With r2SCAN, we obtain for Al2 Fe6 Pb3 Sn1 (Imm2) (under 9 GPa) a cell volume per atom of 16.8 Å³ per atom.
Calculations on O6 P1 Pt1 Tl1 (P312) with PBEsol yield a cell volume per atom of 11.0 Å³ per atom.
Calculations on HfWTi3C5 (R3m) (at 6 GPa) with MS0 yield a cell volume per atom of 10.4 Å³ per atom.
Calculations on Pb4 Se5 Zn1 (R-3m) with MACE-MPA-0 (machine-learned potential) yield a cell volume per atom of 27.6 Å³ per atom.
With rev-vdW-DF2, we obtain for Mo4S6TeSe (Pm) a cell volume per atom of 19.0 Å³ per atom.
With PBEsol, we obtain for Cr2 In1 O6 Ta1 (R3) a cell volume per atom of 11.1 Å³ per atom.
With EAM (force field), we obtain for Al5 Cu2 Ta1 (I4/mmm) (under 6 GPa) a cell volume per atom of 14.7 Å³ per atom.
Calculations on LaGeNO2 (Pmma) with r2SCAN yield a cell volume per atom of 11.5 Å³ per atom.
With HSE06+D3(BJ), we obtain for C10H10Cl4N2Pt (C2/m) a cell volume per atom of 11.5 Å³ per atom. Experimentally, C10H10Cl4N2Pt (C2/m) has a volume of 11.74 Å³/atom (173 K, diffraction).
Calculations on Bi2AsSe2 (C2/m) (at 2 GPa) with r2SCAN+D3(BJ) yield a cell volume per atom of 26.4 Å³ per atom.
With GFN1-xTB (tight binding), we obtain for Ir8 Ni1 (I4/mmm) a cell volume per atom of 15.1 Å³ per atom.
With HSE06, we obtain for Pb4 Sc2 Y1 (Immm) a cell volume per atom of 27.7 Å³ per atom.
With PBEsol, we obtain for Al3 Nb1 Ni2 (P4/mmm) a cell volume per atom of 13.2 Å³ per atom.
Calculations on Rh7Zn (Fm-3m) with r2SCAN+SOC yield a cell volume per atom of 13.7 Å³ per atom.
Calculations on Al1 Cr1 (Fd-3m) (-1.5% (110) biaxial strain) with PBEsol yield a cell volume per atom of 12.4 Å³ per atom.
With PET-OMat-S+D3(BJ) (machine-learned potential), we obtain for C18H18Cl2N2O2 (P-1) (-1% (010) biaxial strain) a cell volume per atom of 9.8 Å³ per atom. Experiment gives unstrained C18H18Cl2N2O2 (P-1) a volume of 10.47 Å³/atom (295 K, diffraction).